DFT results

[DFT-r2SCAN] Pt2YZn (P4/mmm, no. 123): density = 12.92 g/cm³, mean distance to the nearest neighbour = 2.881 Å, lattice constant a = 4.229 Å, lattice constant c = 3.913 Å, mean distance from the Zn site to its 12 nearest neighbours = 2.917 Å
[EAM (force field)] FeNiZr4 (P4/mmm, no. 123): volume = 18 Å³/atom
[HSE12s] silver gallium telluride (I-42d, no. 122): theoretical band gap = 1.3 eV; vs observed: band gap 1.15 eV
[DFT-r2SCAN] HfInIrRh (I-4m2, no. 119): density = 14.59 g/cm³, mean distance to the nearest neighbour = 2.806 Å, lattice constant a = 4.341 Å, lattice constant c = 7.111 Å, mean distance from the Hf site to its 12 nearest neighbours = 2.893 Å
[PBEsol+D3(BJ)] BaCuSnZn (R3m, no. 160): density of states within about 0.2 eV of the Fermi level = 0.584 states/eV per atom, mean Fermi velocity = 4.602 10⁵ m/s
[GW (G0W0 from PBEsol)] ordered In0.5Al0.5Sb (P3m1, no. 156): theoretical smallest direct gap = 0.917 eV
[DFT-HSE06] AlB2-type tantalum diboride (P6/mmm, no. 191), biaxially strained by +2.4% in the (10-10) plane: volume = 9 Å³/atom; vs observed: unstrained TaB2 (P6/mmm): volume 8.98 Å³/atom (diffraction)
[DFT-HSE06] ZrTiCo2Cu2In2 (P-4m2), -0.8% biaxial strain in the (110) plane: volume = 15 Å³/atom
[DFT-HSE06] GaAlTeSSe (P1): hole mass (harmonic mean over directions) = 0.794 m_e, energy of mixing from GaAlS2Se and GaAlTe2Se in the Cm structure = 11.84 meV/atom
[BEEF-vdW] LaPd2Zr (P4/mmm, no. 123): volume = 22 Å³/atom
[DFT-r2SCAN] Al3As3GaSb (Cm, no. 8): hole mass (harmonic mean over directions) = 0.216 m_e
[DFT-PBEsol] La3Al2 (Immm): formation energy = -0.3 eV/atom
[PET-OMAD-S (machine-learned potential)] As2CdMgRb2 (P-4m2, no. 115): formation energy = -0.5 eV/atom
[DFT-r2SCAN] hexagonal tungsten disilicide, -0.8% [11-20] uniaxial strain: volume = 13 Å³/atom; vs observed: unstrained WSi2 (I4/mmm): volume 13.48 Å³/atom (diffraction)
[r2SCAN+D3(BJ)] C6Si3Ta2Zr (P3m1, no. 156): volume = 12 Å³/atom
[DFT-PBEsol] Cs2P2SO5 (Imm2), -1% biaxial strain in the (001) plane: energy relative to the unstrained cell = 0.460 meV/atom, mean in-plane stress, positive in tension = -0.318 GPa
[PET-OMat-S (machine-learned potential)] Ti2SnN (R3m): elastic constant C44 = 83.23 GPa, Poisson's ratio (Hill average) = 0.282, longitudinal speed of sound in a polycrystal = 6.074 km/s, transverse speed of sound in a polycrystal = 3.344 km/s, elastic Debye temperature = 455.3 K
[DFT-r2SCAN] CrN (P-62m): lowest optical phonon at the zone centre (negative if imaginary) = 119.8 cm⁻¹
[DFT-PBEsol] In5Ni6Sn (R32, no. 155) (remark: without LO-TO splitting): highest zone-center phonon frequency = 234 cm-1
[DFT-PBEsol] AuCl6Cs (R-3, no. 148): volume = 28 Å³/atom
[DFT-PBEsol] CTiV (R-3m, no. 166): resistivity times mean free path, ρλ (along c) = 27.22 10⁻¹⁶ Ω m²
[DFT-HSE06] C2Si2Ti3V (Pm, no. 6): density of states within about 0.2 eV of the Fermi level = 0.365 states/eV per atom
[PET-OMAD-S (machine-learned potential)] SnSi5C6 (C222): shear modulus (Hill average) = 148.5 GPa, Young's modulus (Hill average) = 356.7 GPa, Poisson's ratio (Hill average) = 0.201, Vickers hardness (empirical estimate) = 22.42 GPa, longitudinal speed of sound in a polycrystal = 9.824 km/s, transverse speed of sound in a polycrystal = 6.009 km/s
[HSE12s+SOC] ClSbSr4Te2 (I4/mmm, no. 139): theoretical smallest direct gap = 1.593 eV